{"formula": "NbIn2S2", "sg": "R3m", "xc": "r2SCAN", "volume per atom [Å3/atom]": 22.2}
{"formula": "beta-BiKSe2", "xc": "PBE", "volume per atom [Å3/atom]": 31.4, "lab value": "volume 30.22 Å³/atom (298 K, diffraction)"}
{"formula": "Fe3Ta2P", "sg": "P63/mmc", "xc": "r2SCAN", "volume per atom [Å3/atom]": 13.0}
{"formula": "NaFe2As2", "sg": "Pm", "xc": "r2SCAN", "volume per atom [Å3/atom]": 19.9}
{"formula": "Ti2SiO6", "sg": "C222", "xc": "HSE06", "volume per atom [Å3/atom]": 17.5}
{"formula": "VSiB", "sg": "Pmmm", "xc": "r2SCAN", "volume per atom [Å3/atom]": 10.0}
{"formula": "OsMn2Rb3H9", "sg": "R-3m", "xc": "r²SCAN+rVV10", "volume per atom [Å3/atom]": 14.3}
{"formula": "In2BeS4", "sg": "Pnma", "xc": "r²SCANh", "volume per atom [Å3/atom]": 20.3}
{"formula": "Al2Ni3", "sg": "R-3m", "xc": "r2SCAN", "volume per atom [Å3/atom]": 11.4}
{"formula": "LiScTiO4", "sg": "Cm", "xc": "r2SCAN", "volume per atom [Å3/atom]": 10.8}
{"formula": "Nb3SeBr7", "sg": "P3m1", "xc": "r2SCAN", "volume per atom [Å3/atom]": 27.2}
{"formula": "ZnMn3P2", "sg": "P-4m2", "xc": "r2SCAN", "volume per atom [Å3/atom]": 15.2}
{"formula": "TcFeCa2O6", "sg": "P21/c", "xc": "r2SCAN", "volume per atom [Å3/atom]": 11.3}
{"formula": "Y2Lu3P4", "sg": "R-3m", "xc": "r²SCAN+rVV10", "volume per atom [Å3/atom]": 23.1}
{"formula": "rhodium monoarsenide", "sg": "Pnma", "xc": "r2SCAN", "volume per atom [Å3/atom]": 15.6, "lab value": "volume 15.09 Å³/atom (diffraction)"}
{"formula": "ScLuLi2O4", "sg": "P21/m", "xc": "r2SCAN", "volume per atom [Å3/atom]": 10.9}
{"formula": "MgB2O4", "sg": "Pc", "xc": "r²SCAN+U", "volume per atom [Å3/atom]": 8.3}
{"formula": "BaCaFeRuO6", "sg": "R3", "xc": "r2SCAN", "volume per atom [Å3/atom]": 12.2}
{"formula": "K3NaCr2O8", "sg": "P-3m1", "xc": "PBE", "volume per atom [Å3/atom]": 16.7, "lab value": "volume 15.96 Å³/atom (diffraction)"}
{"formula": "PtNa2As2", "sg": "P21/c", "xc": "r2SCAN", "volume per atom [Å3/atom]": 20.0}
{"formula": "ferric sulfide", "sg": "Cmc21", "xc": "r2SCAN", "volume per atom [Å3/atom]": 21.6}
{"formula": "calcium metagermanate perovskite", "sg": "Pnma", "xc": "PBE", "volume per atom [Å3/atom]": 10.8, "lab value": "volume 10.32 Å³/atom (diffraction)"}
{"formula": "Lu3TbC2F2", "sg": "R3m", "xc": "r2SCAN", "volume per atom [Å3/atom]": 16.8}
{"formula": "RhAgK2F6", "sg": "Cc", "xc": "PBEsol", "volume per atom [Å3/atom]": 15.7}